Simulation summary

| Compound | Symmetry | System | Functional | Remark | Result | measured |
|---|---|---|---|---|---|---|
| HfZr3Se8 | P-4m2 | - | r²SCAN | - | harmonic mean of the directional hole effective masses 0.317 m0 | - |
| Ca2MgS3 | P-3m1 | - | r²SCAN | - | atomic volume 21.3 Å3/atom | - |
| Mg2Sc6O | Fm-3m | - | r²SCAN | - | atomic volume 20.9 Å3/atom | - |
| Pt4Cu3 | R3 | -1.5% axial strain in the [1-100] direction | GGA-PBEsol | - | theoretical bandgap energy 0.00 eV | - |
| Sc4CSeS2 | P-1 | - | r²SCAN | - | atomic volume 17.1 Å3/atom | - |
| TiVMo2O6 | R3 | -2% uniaxial strain along [0001] | r²SCAN | doubtful | spin polarization P close to the Fermi level -11.84 %; largest on-site spin moment 1.443 Bohr magnetons; strain energy per atom -4.002 meV/atom | - |
| InI3 | - | atomically thin sheet | HSE | - | conduction band minimum below the vacuum level 4.20 eV | - |
| AlScPt2Ga2 | P-3m1 | - | r²SCAN | - | atomic volume 16.1 Å3/atom | - |
| VNb7 | P4/mmm | - | GFN1-xTB (tight binding) | - | Voigt–Reuss–Hill shear modulus 42.35 GPa; Hill-averaged Young's modulus 114.1 GPa; C11 191.2 GPa; C12 77.11 GPa; C13 104.5 GPa; C33 165.2 GPa | - |
| Mg2Cd5STe6 | Cm | +2% axial strain in the [010] direction | M06 | - | theoretical Eg^dir 2.172 eV | - |
| CsTaI6 | C2/m | - | vdW-DF-C09 | - | harmonic mean of the directional hole effective masses 0.332 m0 | - |
| PbZn3SSe3 | P3m1 | - | GGA-PBEsol | - | theoretical Eg^dir 1.384 eV | - |
| VCo2Ga | P4/mmm | P4/mmm ordering, 33% unlike pairs | PBEsol+DMFT | - | maximum long-time d-shell magnetic moment in the paramagnetic phase 0.482 Bohr magnetons; largest unscreened (instantaneous) d-shell local moment 1.869 Bohr magnetons; mass enhancement m*/m 1.716 | - |
| BaFe4O7 | P6_3/m | - | HSE | not the ground state | theoretical bandgap energy 2.47 eV | - |
| Hf4Mn | Ibam | ε_biax = +0.5% in the (001) plane | GGA-PBEsol | - | longest Hf–neighbour distance in the first coordination sphere 3.471 Å; out-of-plane strain normal to (001) -0.605 % | - |
| BiN2F5 | Immm | - | evGW0@r²SCAN | - | theoretical bandgap energy 7.23 eV | - |
| WNb2S6 | P-6m2 | at 1.5 GPa | r²SCAN+D3(BJ) | - | relative volume change -3.101 % | - |
| SrAg2Te2 | C2/c | - | r²SCAN-L | - | atomic volume 31.3 Å3/atom | - |
| TiTa2Mo5 | I4/mmm | +0.8% axial strain in the [110] direction | GGA-PBEsol | - | atomic volume 15.8 Å3/atom | - |
| Ba3Sb2P4 | C2/c | - | r²SCAN | - | mean Sb-site bond distance (CN = 4) 2.805 Å | - |
| TlHF2 | P63/mmc | - | SevenNet-0 (machine-learned potential) | - | atomic volume 20.0 Å3/atom | - |
| MgAl2O4 spinel | - | +1.5% axial strain in the [111] direction | r²SCAN | - | atomic volume 9.5 Å3/atom | unstrained MgAl2O4 (Fd-3m): volume = 9.45 Å³/atom (diffraction) |
| Sb2As2Te3 | Pm | at 6 GPa | OFR2 | doubtful | density of states N(E) averaged over approximately EF ± 0.4 eV 0.212 states/eV per atom | - |
| Gd2Mn2O7 | C2/m | -3.6% axial strain in the [100] direction | GGA-PBEsol | - | density of states N(E) averaged over approximately EF ± 0.4 eV 0.328 states/eV per atom; spin polarization P close to the Fermi level 86.88 %; largest on-site spin moment 6.820 Bohr magnetons; strain energy per atom 6.651 meV/atom; uniaxial tensile stress (negative in compression) -3.732 GPa | - |
| MgCdS2 | P3m1 | - | SCAN+rVV10 | - | harmonic mean of the directional hole effective masses 0.567 m0 | - |
| TiMoS2Te2 | P-6m2 | - | optPBE-vdW | - | density of states N(E) averaged over approximately EF ± 0.2 eV 0.760 states/eV per atom | - |
| BiAsSe3 | P21/m | - | PBE0 | - | theoretical Eg^dir 1.699 eV | - |
| TiIrCoRu | F-43m | - | r²SCAN+rVV10 | - | density of states N(E) averaged over approximately EF ± 0.2 eV 0.941 states/eV per atom; Fermi velocity averaged over the Fermi surface 2.924 10⁵ m/s; spin polarization P close to the Fermi level -24.51 %; largest on-site spin moment 1.907 Bohr magnetons | - |
| Ga2GeO5 | Pnnm | at 20 GPa | r²SCAN | - | longest Ga–neighbour distance in the first coordination sphere 1.991 Å; relative volume change -11.15 % | - |
| Rb2LiNiF6 | Fm-3m | ferromagnetic order | AM05 | - | magnetic moment 0.10 μB/atom | - |
| BaSeP2O8 | C2/m | -3% biaxial strain in the (001) plane | BLYP+D3 | - | theoretical bandgap energy 2.84 eV | - |
| NiAg5 | Cmmm | - | SG4 | - | density of states N(E) averaged over approximately EF ± 0.2 eV 0.388 states/eV per atom | - |